DFT results

Crystal, Case, Functional, Calculated minimum direct band gap [eV], E_strain [meV per atom], σ_shear [GPa], experimental value
gamma-tellurium dioxide, +4.5% shear strain between [010] and [100], HSE06, 4.555, 2.557, 1.102, "unstrained TeO2 (alpha-TeO2 (paratellurite), P41212): smallest direct gap = 3.79 eV (powder, diffuse reflectance spectroscopy)"